First-principles data

1. NbBiLi$_{2}$O$_{6}$ (R$\bar{3}$): DFT-HSE06 computed band gap 2.81 eV
2. SiC (R$\bar{3}$m), ε_[11$\bar{2}$0] = -0.8%, uniaxial: HSE06@PBE computed band gap 1.15 eV; vs observed: unstrained SiC (8-layer polytype, P63mc): band gap 2.8 eV (optical)
3. Hf$_{2}$PbCaO$_{6}$ (Amm2), under an applied pressure of 10 GPa: DFT-r2SCAN computed band gap 3.48 eV
4. Zr2Ta2Si3Ge (Pm): DFT-PBE computed band gap 0.00 eV